We ran DFT-r2SCAN on TaCoOs [P63/mmc] and found that its ΔH_f is -0.23 eV atom⁻¹.
We ran DFT-r2SCAN on BaMgBeF6 [F-43m] and found that its ΔH_f is -3.69 eV atom⁻¹.
When LuScPt2 [Cmcm] is calculated with DFT-PBE, the ΔH_f is -1.21 eV atom⁻¹.
We ran DFT-PBE on EuIrSi3 [I4mm] and found that its ΔH_f is -0.75 eV atom⁻¹.
We ran r²SCAN+U on AgNiF6 [P-1] and found that its ΔH_f is -1.49 eV atom⁻¹.
We ran DFT-r2SCAN on Nb4Co4Si7 [I4/mmm] and found that its ΔH_f is -0.64 eV atom⁻¹.
When LaHTe [P-6m2] is calculated with DFT-PBE, the ΔH_f is -1.28 eV atom⁻¹.
We ran r²SCAN+U on FeVMoO7 [P-1] and found that its ΔH_f is -1.94 eV atom⁻¹.
In the lab, RbMoF6 (R-3) shows a formation enthalpy of -2099 kJ/mol (298 K, alkaline hypochlorite hydrolysis calorimetry). When RbMoF6 [P42/mcm] is calculated with DFT-PBE, the ΔH_f is -2.69 eV atom⁻¹.
We ran DFT-PBE on RbMgSb [P4/nmm] and found that its ΔH_f is -0.58 eV atom⁻¹.
When Ba4XeF14 [I4] is calculated with DFT-HSE06, the ΔH_f is -2.71 eV atom⁻¹.
We ran DFT-r2SCAN on Mn3Ni4Al [R-3m] and found that its ΔH_f is -0.38 eV atom⁻¹.
When Cs2Ti2Sb2O [C2/m] is calculated with DFT-r2SCAN, the ΔH_f is -1.15 eV atom⁻¹.
We ran DFT-PBE on LiOCN [R3m] and found that its ΔH_f is -0.98 eV atom⁻¹.
We ran HSEsol on TlBiTe2 [R-3m] and found that its ΔH_f is -0.32 eV atom⁻¹.
When Y2BiO3Br3 [C2/m] is calculated with r²SCAN+rVV10, the ΔH_f is -2.61 eV atom⁻¹.